| Crystal | Space group | System | Method | Result | measured |
|---|---|---|---|---|---|
| Hf2NSe | #194 | - | r2SCAN | electronic density of states near the Fermi level (within about 0.2 eV) 0.393 states/eV per atom | - |
| chalcostibite copper antimony disulphide | - | +3.6% uniaxial strain along [100] | r2SCAN | volume per atom 21 Å³ per atom | unstrained CuSbS2 (Pnma): volume = 20.70 Å³/atom (diffraction) |
| MgZrZn6 | P4/mmm | - | PBEsol | lowest optical-branch frequency at the BZ center (negative for an imaginary mode) 75.76 cm-1 | - |
| ClCsI2 | #166 | - | PBEsol | static dielectric constant ε0 11 | - |